C2 Si1 W1 in P3m1, +2.25% biaxial strain in the (0001) plane / PET-OMat-S (machine-learned potential) / volume: 12.1 Å³/atom
Mo1 Ta1 in Cmmm, +2.4% shear strain between [100] and [010] / EAM (force field) / strain energy E_s: 3.150 meV atom⁻¹ / shear stress: 2.530 GPa
Co1 O4 Sr1 Y1 in Cmcm, Amm2 order with 78% unlike pairs / AM05 (remark: doubtful: it includes the strain energy of another functional's geometry) / energy relative to the I4mm ordering: 42.19 meV atom⁻¹
Bi2 Ga1 In1 O6 in P-6m2, at 3 GPa / HSE06@PBE / calculated minimum direct energy gap: 3.155 eV
Zr in Fm-3m / revTPSS / near-Fermi-level density of states (DOS, window half-width ≈ 0.2 eV): 1.441 states/eV per atom / average band velocity magnitude at E_F: 4.951 10⁵ m/s / structural energy difference relative to the P6/mmm form: 43.37 meV atom⁻¹
hafnium disilicide in P6/mmm / rev-vdW-DF2 / volume: 16.3 Å³/atom; vs experimental value: HfSi2 (Cmcm): volume = 16.23 Å³/atom (diffraction)
Li4 O5 Te1 in P-1, -3% biaxial strain in the (010) plane / PBE0@PBE / calculated energy band gap: 5.54 eV
Ge1 O3 Sn1 in Pm-3m / PBE / Hill-averaged shear modulus G_H: 72.84 GPa / Young's modulus (Voigt–Reuss–Hill average): 186.1 GPa / elastic stiffness constant C11: 260.5 GPa / elastic stiffness constant C12: 78.46 GPa / elastic stiffness constant C44: 62.74 GPa